Computed values

DFT (PBEsol) gives HfAu3 (Pmmn) (with the a axis shorter than b) (remark: not checked against measurements) a λ_ep of 0.335, a transport electron-phonon coupling constant λ_tr along a of 0.337, a transport electron-phonon coupling constant λ_tr along b of 0.376, a c-axis transport electron–phonon coupling constant of 0.361 and an ω_log of 9.52 meV. DFT (PBEsol) gives orthorhombic CaAu₂ (Imma) (remark: not checked against measurements) a λ_ep of 0.271, a transport electron-phonon coupling constant λ_tr along a of 0.260, a transport electron-phonon coupling constant λ_tr along b of 0.282, a c-axis transport electron–phonon coupling constant of 0.259 and an ω_log of 6.62 meV. DFT (PBEsol) gives α-tungsten monoboride (I4₁/amd) (remark: not checked against measurements) a λ_ep of 0.456, a transport electron-phonon coupling constant λ_tr along a of 0.520, a c-axis transport electron–phonon coupling constant of 0.439 and an ω_log of 24.2 meV. RPBE gives hexagonal Laves phase YOs₂ (remark: not checked against measurements; the phonons aren't converged; the lattice has imaginary phonons at 295 K in one or more functionals) a λ_ep of 1.37, a transport electron-phonon coupling constant λ_tr along a of 1.37, a c-axis transport electron–phonon coupling constant of 1.27 and an ω_log of 9.81 meV. Experiment gives it an electron–phonon coupling constant of 0.63 (hexagonal Laves C14, MgZn2-type, by McMillan's formula, heat capacity with McMillan inversion).